Calculated properties

According to HSE06, LaAlSn [P-6m2] (remark: without LO-TO splitting) has a highest Γ-point phonon frequency of 318 cm-1.
According to r²SCAN+D3(BJ), V3S5Se [P3m1, trigonal] (using the Mo3S5Se cell parameters) (remark: without LO-TO splitting) has a highest Γ-point phonon frequency of 444 cm-1.
In the lab, BaS2 (C2/c) shows a highest zone-centre phonon of 474 cm⁻¹ (nanostructure, Raman). According to PBEsol, BaS2 [Immm, orthorhombic] (biaxially strained by +2.4% in the (010) plane) (remark: without LO-TO splitting) has a highest Γ-point phonon frequency of 477 cm-1.
According to PBEsol, TiW2C2 [Immm, orthorhombic] (using the TiNb2C2 cell parameters) (remark: without LO-TO splitting) has a highest Γ-point phonon frequency of 661 cm-1.
According to LDA, LaPtBiO6 [P312, trigonal] (remark: without LO-TO splitting) has a highest Γ-point phonon frequency of 661 cm-1.
At the HSE06+D3 level, CClF3 [Cmc21, orthorhombic] (remark: without LO-TO splitting) shows a highest Γ-point phonon frequency of 1207 cm-1.
At the PET-MAD-S 1.6 (machine-learned potential) level, MgAgBr3 [R-3, rhombohedral] (remark: without LO-TO splitting) shows a highest Γ-point phonon frequency of 269 cm-1.
According to PBEsol, Sn3Ge2Si3 [P3m1, trigonal] (at 0.5 gigapascals) (remark: without LO-TO splitting) has a highest Γ-point phonon frequency of 366 cm-1.
At the HSE06 level, In3AlP3As [Pmm2, orthorhombic] (remark: without LO-TO splitting) shows a highest Γ-point phonon frequency of 399 cm-1.
According to MACE-MPA-0 (machine-learned potential), Ba2RuAlO6 [Fm-3m, cubic] (remark: not the ground state; without LO-TO splitting) has a highest Γ-point phonon frequency of 649 cm-1.
At the vdW-DF3-opt1 level, V2Te [P4/nmm, tetragonal] (remark: without LO-TO splitting) shows a highest Γ-point phonon frequency of 307 cm-1.
Experimentally, MoO3 (Pnma) has a highest zone-centre phonon of 1004 cm⁻¹ (298 K, b_u Mo-O1 stretch, infrared spectroscopy). At the r²SCAN+rVV10 level, ε-MoO3 (remark: without LO-TO splitting) shows a highest Γ-point phonon frequency of 1048 cm-1.